Calculated properties

With GGA-PBEsol, we obtain for MgZn2In2Se6 (P1) (-1% biaxial strain in the (100) plane) a theoretical VBM–CBM gap of 0.87 eV.
With HSE, we obtain for LiF3 (R-3m) a mass per unit volume of 2.335 g/cc, a mean distance to the closest neighbouring atom of 1.711 angstrom and a length of lattice vector c of 7.033 angstrom.
Calculations on ZrAuZn (P6_3/mmc) with PET-OMat-S (machine-learned potential) yield a shear modulus (VRH average) of 53.29 GPa, a Young's modulus (Voigt–Reuss–Hill average) of 139.0 GPa, a Poisson's ratio from the Hill-averaged bulk and shear moduli of 0.304, a longitudinal wave speed cL in a polycrystal of 4.157 km s⁻¹, a transverse sound velocity vt of the polycrystalline aggregate of 2.205 km s⁻¹ and a Debye temperature ΘD from the average sound velocity of 280.7 K.
Calculations on SnAu2Sb (Pm) with r²SCAN yield a theoretical VBM–CBM gap of 0.00 eV.
With r²SCAN, we obtain for MnPt4 (I4/m) (remark: not the ground state) a formation enthalpy of -0.34 eV per atom.
Calculations on Sc3GaN4 (Pmmn) (on the lattice of Sc3InN4) with TASK yield a theoretical VBM–CBM gap of 1.35 eV.
With SevenNet-0 (machine-learned potential), we obtain for BaSrCaB2O6 (Cm) a Debye temperature ΘD from the average sound velocity of 399.8 K.
Calculations on Ca2Cd2AsS2Cl (Imm2) with PET-MAD-S 1.6 (machine-learned potential) yield an atomic volume of 24.2 Å³ per atom.
Calculations on YAlWO6 (P312) with mBEEF yield an atomic volume of 11.8 Å³ per atom.
Calculations on ScAl3N4 (R3m) (+0.75% biaxial strain in the (0001) plane) with PET-MAD-S 1.6 (machine-learned potential) yield a strain-induced change in total energy of 1.627 meV/atom and an average in-plane normal stress (+ tensile, − compressive) of 3.049 GPa.
With GW (G0W0@PBEsol), we obtain for SbF3 (Ama2) (at 1.5 GPa) (remark: doubtful: the step to a band edge, which was taken from another method's bands, may not hold here) a theoretical VBM–CBM gap of 6.73 eV. Experimentally, SbF3 (Ama2) at ambient pressure has an optical gap of 4.3 eV (UV-vis-NIR absorption edge).
Calculations on BaSrZnAg (F-43m) with HSE yield a bulk modulus of 22 GPa.